scheelite-type SrMoO4 (I41/a): calculated and measured properties

### Lattice constant a
| source | value | notes |
|---|---|---|
| DFT (LDA) | 5.316 Å | calculated |
| vdW-DF2 | 5.526 Å | calculated |
| DFT-HSE06 | 5.421 Å | calculated |
| DFT-PBEsol | 5.39 Å | calculated |
| r2SCAN+D3 | 5.39 Å | calculated |
| DFT-PBE | 5.464 Å | calculated |
| PBE0 | 5.418 Å | calculated |
| DFT-r2SCAN | 5.412 Å | calculated |
| PBE+D3 | 5.416 Å | calculated |
| PBE+U | 5.468 Å | calculated |
| rev-vdW-DF2 | 5.412 Å | calculated |
| HSE06+D3 | 5.368 Å | calculated |
| BEEF-vdW | 5.493 Å | calculated |
| revPBE+D3 | 5.429 Å | calculated |
| measured | 5.36 Å | scheelite |

### Highest zone-center phonon (calculated without LO-TO splitting)
| source | value | notes |
|---|---|---|
| PET-MAD, harmonic, on a structure that the potential relaxed and DFT didn't | 864 cm⁻¹ | calculated |
| LDA+U | 899.9 cm⁻¹ | calculated |
| DFT-PBE | 872 cm⁻¹ | calculated |
| rVV10 | 854 cm⁻¹ | calculated |
| revPBE+D3 | 878 cm⁻¹ | calculated |
| DFT-PBEsol | 881.3 cm⁻¹ | calculated |
| PBEsol, harmonic, on the crystal relaxed again in that | 887 cm⁻¹ | calculated |
| optB86b-vdW | 875 cm⁻¹ | calculated |
| DFT-r2SCAN | 902 cm⁻¹ | calculated |
| PET-OMAD-S (machine-learned potential) | 871.5 cm⁻¹ | calculated |
| AM05 | 887 cm⁻¹ | calculated |
| PBE0 | 934 cm⁻¹ | calculated |
| LAK | 892 cm⁻¹ | calculated |
| DFT (LDA) | 900 cm⁻¹ | calculated |
| measured | 886 cm⁻¹ | powder, FT-Raman |
| measured | 888 cm⁻¹ | spontaneous Raman |

### C12
| source | value | notes |
|---|---|---|
| PET-OMat-S (machine-learned potential) | 50.93 GPa | calculated |
| DFT-PBEsol | 61.89 GPa | calculated |
| PET-OMAD-S (machine-learned potential) | 60.39 GPa | calculated |
| DFT (LDA) | 79.8 GPa | calculated |
| DFT-r2SCAN | 62.02 GPa | calculated |
| measured | 62 GPa | ultrasound velocities |
| measured | 59.9 GPa | tetragonal |
| measured | 59.85 GPa | single crystal |

### Shear modulus
| source | value | notes |
|---|---|---|
| PET-OMat-S (machine-learned potential) | 29.99 GPa | calculated |
| r2SCAN+U | 36 GPa | calculated |
| DFT-PBEsol | 33.64 GPa | calculated |
| PET-OMAD-S (machine-learned potential) | 32.4 GPa | calculated |
| r2SCAN+rVV10 | 37 GPa | calculated |
| DFT-r2SCAN | 36 GPa | calculated |
| DFT (LDA) | 36.02 GPa | calculated |
| measured | 33.4 GPa | Hill average from single-crystal elastic constants, ultrasonic pulse |
| measured | 33 GPa | - |
| measured | 36.37 GPa | 298 K, Hill average from single-crystal elastic constants, ultrasonic pulse |

### C66
| source | value | notes |
|---|---|---|
| DFT-r2SCAN | 46 GPa | calculated |
| measured | 47.5 GPa | tetragonal |
| measured | 42 GPa | ultrasound velocities |